{"compound": "Ta₂CrC₃", "space_group": "Immm", "system": "+2% biaxial strain in the (001) plane, other dimensions held", "method": "DFT-PBEsol", "N(E) within ~0.2 eV of E_F [states/eV per atom]": 0.347, "spin polarisation in the vicinity of the Fermi level [%]": 12.98, "maximum spin magnetic moment on a single atom [μ_B]": 2.150, "ΔE vs. the undeformed cell [meV atom⁻¹]": 18.42, "mean biaxial stress (tension positive) [GPa]": 13.86}
{"compound": "MgLaTl", "space_group": "P6̄2m", "system": "-0.8% uniaxial strain along [11-20]", "measured": "unstrained MgLaTl (P-62m): volume = 28.07 Å³/atom (diffraction)", "method": "DFT-PBEsol", "mean atomic volume [A^3/atom]": 28}